DFT results

1. Al3Au4Zn (P4/mmm): r²SCAN formation energy -0.25 eV per atom
2. Ca2NH (R3m): r²SCAN calculated band gap 2.30 eV
3. open-framework Si (Si24) (Cmcm), -0.8% uniaxial strain along [010]: GFN1-xTB (tight binding) calculated smallest direct gap 0.509 eV [experimental value: unstrained Si (Cmcm): smallest direct gap 1.39 eV (powder, optical absorption edge)]
4. In2PbBr6 (R3): r²SCAN static dielectric constant 15.5
5. Ga4PAs2Bi (Amm2, #38): GFN1-xTB (tight binding) (remark: without LO-TO splitting) highest zone-center phonon frequency 250 cm⁻¹
6. TaAgAl (I4mm, #107): HSE (remark: without LO-TO splitting) highest zone-center phonon frequency 302 cm⁻¹
7. Cs2SeSO5 (P1, #1): r²SCAN calculated band gap 4.08 eV
8. Y4Fe4BC3 (I4mm): PET-OMat-S (machine-learned potential) volume 15.2 Å³ per atom
9. Sc2ZrN3 (I4/mmm, #139): GGA-PBEsol lowest optical phonon at the zone centre (negative if imaginary) 206.2 cm⁻¹
10. InBiTe2 (R3m, #160): mTASK (remark: doubtful) mean electron effective mass 0.26 electron masses
11. WTiS2Se2 (P-6m2, #187): rVV10 bulk modulus 49 GPa
12. AgInSe2 (AISe) (R-3m, #166), (11-20) biaxial strain, ε = +1.5%: MACE-MPA-0 (machine-learned potential) energy relative to the unstrained cell 2.732 meV/atom, mean in-plane stress, positive in tension 1.235 GPa